First-principles data

- strontium iron arsenide (SrFe2As2) (I4/mmm): B3LYP calculated minimum direct energy gap 1.26 eV
- tetragonal PbTiO3: revPBE+D3 E_f -2.26 eV per atom; vs lab value: formation enthalpy = -1194 kJ/mol, or -2.476 eV/atom (298 K, Kubaschewski's thermochemical tables)
- Na2Ti6O13 (C2/m): vdW-DF-cx unit-cell edge length a 15.094 Å, b-axis lattice constant 3.738 Å, c-axis length 9.178 Å, ∠(a, c) 98.94 deg
- low-BaSi2O5: r2SCANh static relative permittivity 7.5; vs lab value: static permittivity = 6.7 (polycrystal, 92% dense, Hakki-Coleman resonator)
- trirutile CoTa2O6: PBE E_f -2.36 eV per atom
- SmCrO3 (Pnma): LAK (remark: in its own antiferromagnetic order; 4f moments left out) magnetization M 0.00 Bohr magnetons per atom
- gadolinium arsenide (GdAs) (Fm-3m): revPBE magnetization M 3.50 Bohr magnetons per atom
- haydeeite (Cu3Mg(OH)6Cl2): rev-vdW-DF2 Cu spin moment 0.62 Bohr magnetons
- vacancy-ordered double perovskite Cs2TeBr6 (Fm-3m): PBE volume 40.4 Å3/atom; vs lab value: volume = 35.85 Å³/atom (diffraction)
- Li2MoO4 (R-3): LDA volume 12.7 Å3/atom; vs lab value: volume = 13.49 Å³/atom (150 K, diffraction)
- ICl (P2_1/c): BEEF-vdW unit-cell edge length a 12.659 Å, b-axis lattice constant 4.822 Å, c-axis length 12.025 Å, ∠(a, c) 114.45 deg
- barite-type SrSO4: revPBE+D3 electronic part of the relative permittivity (εel) 2.78
- niobium selenide (NbSe3) (P2_1/m): rVV10, Reuss's bound, as under hydrostatic pressure compression modulus 42 GPa
- Co3S4 (Fd-3m): r2SCAN+D4 E_f -0.57 eV per atom; vs lab value: formation enthalpy = -360 kJ/mol (298 K, thermochemical tables)
- paraelectric SbSI: BLYP (remark: it relaxed far from the starting structure) E_f -0.30 eV per atom; vs lab value: SbSI (phase not stated): formation enthalpy = -25.4 kcal/mol (vapour pressure measurement)
- chrysoberyl (BeAl2O4): MS2 volume 8.1 Å3/atom; vs lab value: volume = 8.16 Å³/atom (diffraction)
- SeCl4 (C2/c): r2SCAN volume 28.8 Å3/atom; vs lab value: volume = 27.18 Å³/atom (diffraction)
- spinel ZnCr2Se4: r2SCAN+D4 unit-cell edge length a 10.491 Å; vs lab value: a = 10.498 Å (cubic spinel, 300 K, X-ray diffraction)
- HoPO4 (I4_1/amd): r2SCAN+rVV10 compression modulus 166 GPa; vs lab value: bulk modulus = 152 GPa (zircon, single crystal, 300 K, high-pressure single-crystal XRD)
- α-ThC2 (C2/c): HSEsol unit-cell edge length a 6.715 Å, b-axis lattice constant 4.160 Å, c-axis length 6.677 Å, ∠(a, c) 102.88 deg; vs lab value: a = 6.691, b = 4.231, c = 6.744 Å (monoclinic C2/c, powder, on the paper's own axes)
- rock-salt EuS (Fm-3m): vdW-DF2 elastic modulus C33 118 GPa, elastic modulus C44 27.0 GPa, elastic modulus C66 27.0 GPa; vs lab value: C44 = 27.3 GPa (NaCl type, single crystal)
- barium gallium selenide (BaGa4Se7) (Pc): r2SCAN E_f -1.03 eV per atom
- zinc-blende BeS: r2SCAN+D4 volume 14.3 Å3/atom
- cobalt antimonide (CoSb3) (Im-3): PBEsol unit-cell edge length a 8.984 Å; vs lab value: a = 9.04 Å (skutterudite)